DFT results

ordered InSb0.25As0.75 in P-43m, #215 | DFT-LDA | lattice constant a 6.135 Å | density ρ 5.795 g/cm^3 | avg. NN distance rNN 2.643 Å
GeBi2Sb2Te7 in P3m1, #156 | rev-vdW-DF2 | calculated band gap Eg 0.25 eV
Ba2BiNbO6 in P4/mmm, #123 | DFT (PBE) (remark: without LO-TO splitting) | highest phonon wavenumber at q = 0 (without LO–TO splitting) 674 cm-1
TiSiS4 in P-4m2, #115 | r2SCAN+rVV10 | elastic tensor component C13 9.84 GPa | elastic tensor component C33 31.64 GPa | elastic tensor component C44 9.92 GPa | VRH Poisson's ratio 0.261
BaCa2PbO in P4/mmm, #123, ε_biax = +1% in the (100) plane, all other strains zero | HSE06 hybrid DFT | calculated band gap Eg 0.00 eV
Hg4Zn4S7Se in P3m1, #156, -1.5% uniaxial strain parallel to [0001] | PET-OMat-S (machine-learned potential) (remark: without LO-TO splitting) | highest phonon wavenumber at q = 0 (without LO–TO splitting) 319 cm-1
SrCaSTe in R3m, #160 | DFT (PBE) (remark: without LO-TO splitting) | highest phonon wavenumber at q = 0 (without LO–TO splitting) 210 cm-1
Ca3FeNiO6 in R-3c, #167 | PBE+U | formation energy -2.42 eV per atom
platinum disulfide in P-3m1, #164, uniaxial ε_[1-100] = +1.6%, ε⊥ = 0 | PBE+D3(BJ) (remark: without LO-TO splitting) | highest phonon wavenumber at q = 0 (without LO–TO splitting) 327 cm-1 [experiment: PtS2 (P-3m1): highest zone-centre phonon 343 cm⁻¹ (film, Raman)]
TiReSi in P-62m, #189, +1% uniaxial strain parallel to [0001] | r2SCAN meta-GGA | V/N 14.3 Å^3/atom
SrCaTiSnO6 in Pmmm, #47 | MACE-MPA-0 (machine-learned potential) | V/N 12.8 Å^3/atom
NbAg in Pm-3m, #221 | DFT (PBE) | density of states within about 0.2 eV of the Fermi energy 0.854 states/eV per atom | average band velocity magnitude at EF 3.527 10⁵ m/s | ΔE relative to Cmmm 280.6 meV per atom
Fe3Pt2Ni7 in Pmmm, #47 | EAM (force field) | min. optical phonon freq. at Γ (imag. as negative) 77.36 cm-1
SbBN2 in R3, #146 | MACE-MPA-0+D3(BJ) (machine-learned potential) | formation energy -0.40 eV per atom
FeAsI in Pmn21, #31 | SevenNet-0 (machine-learned potential) | polycrystalline shear modulus in the Voigt-Reuss-Hill approximation 45.26 GPa | VRH-averaged elastic modulus E 120.3 GPa | VRH Poisson's ratio 0.329 | polycrystalline longitudinal elastic wave velocity vl 4.918 km s⁻¹ | transverse wave speed cT in a polycrystalline solid 2.482 km s⁻¹ | Debye temperature derived from elastic moduli 308.3 K
In2GaPAs2 in Immm, at 2 GPa | DFT (PBEsol) | lattice constant a 3.821 Å | length of lattice vector b 5.472 Å | c-axis length 11.52 Å | density ρ 6.619 g/cm^3 | avg. NN distance rNN 2.647 Å
low quartz (silica), +2.25% uniaxial strain parallel to [0001] | DFT (PBEsol) | min. optical phonon freq. at Γ (imag. as negative) 112.0 cm-1 | average high-frequency dielectric constant 2.454 [experiment: unstrained SiO2 (α-quartz, P3121): electronic permittivity 2.4]
InGa2B2As5 in I-4m2, #119 | DFT (PBEsol) | formation energy 0.05 eV per atom
Sc2S2Se in I-4m2, #119 | WC | V/N 23.7 Å^3/atom
CdRh2O4 in Fd-3m | DFT-LDA (remark: doubtful: it includes the strain energy of another functional's geometry) | formation energy -1.25 eV per atom
ScGe2InTe5 in P3m1 | rev-vdW-DF2 | formation energy -0.43 eV per atom
In2BP2As in P3m1, #156 | DFT (PBEsol) (remark: without LO-TO splitting) | highest phonon wavenumber at q = 0 (without LO–TO splitting) 697 cm-1
ordered Sc0.5Al0.5N in P-3m1, #164, [1-100]–[0001] shear strain: +3.6% | revTPSS | calculated band gap Eg 0.22 eV
ordered Si0.125Ge0.875 in Pmm2, #25, -1% (100) biaxial strain | Tersoff (force field) | V/N 21.9 Å^3/atom